Computed values

[PBE0] GeSi2O6 (space group C222): computed minimum vertical band gap = 7.463 eV
[r2SCAN] Ni3CaBa2O6 (space group Fmmm): magnetic moment per atom = 0.3 μB per atom
[PBEsol] PbSnS2 (space group R-3m): a = 4.116 Å, cell parameter along the c axis = 20.17 Å, calculated density = 6.563 g/cm³, nearest-neighbor distance averaged over all atoms = 2.894 Å; vs experiment: PbSnS2 (teallite, Pnma): density 6.57 g/cm³ (calculated from X-ray cell)
[PBEsol] berlinite (AlPO4) (space group P3121), -1.6% biaxial strain in the (0001) plane: ΔE vs. the undeformed cell = 1.924 meV atom⁻¹, mean in-plane stress σ_∥ (positive = tensile) = -1.066 GPa
[PBE] CoPdSi2 (space group Pmc2_1): density of electronic states g(E) within roughly 0.2 eV on either side of the Fermi level = 0.296 states/eV per atom
[rev-vdW-DF2] L12 lanthanum tristannide (space group Pm-3m): V/N = 29 Å^3/atom; vs experiment: volume 27.34 Å³/atom (diffraction)
[PBE] InGaPSb (space group Pmm2): calculated density = 4.984 g/cm³, nearest-neighbor distance averaged over all atoms = 2.598 Å, a = 4.275 Å, cell length b = 4.313 Å, cell parameter along the c axis = 12.19 Å, mean P-site bond distance (CN = 4) = 2.515 Å
[PBEsol+D3] AlBN2 (space group P-4m2): CBM effective mass = 0.42 m_e
[PBE] SrCd (space group Pm-3m) (remark: without LO-TO splitting): ω_max(Γ) = 97 cm-1
[TPSS] AlGa2In3P6 (space group P3m1) (remark: doubtful: it includes the strain energy of another functional's geometry): E_form = -0.3 eV/atom
[PET-OMat-S (machine-learned potential)] CdCrSTe (space group P3m1), +1% uniaxial strain along [1-100]: ΔE vs. the undeformed cell = 0.272 meV atom⁻¹, longitudinal stress in uniaxial tension (+) or compression (−) = 0.425 GPa
[LDA] MgZnF4 (space group Cmmm) (remark: doubtful): hole effective mass (harmonic mean over directions) = 2.148 m_e
[GFN1-xTB (tight binding)] In6NP2As3 (space group P3m1): V/N = 25 Å^3/atom
[HSE06@PBE] NbTaK2O6 (space group P4/mmm): computed minimum vertical band gap = 3.833 eV
[PBE] Zr3Si3N8 (space group P-6): computed minimum vertical band gap = 2.083 eV
[r2SCAN] InAgLa2Sb4 (space group P-4m2): density of electronic states g(E) within roughly 0.2 eV on either side of the Fermi level = 0.360 states/eV per atom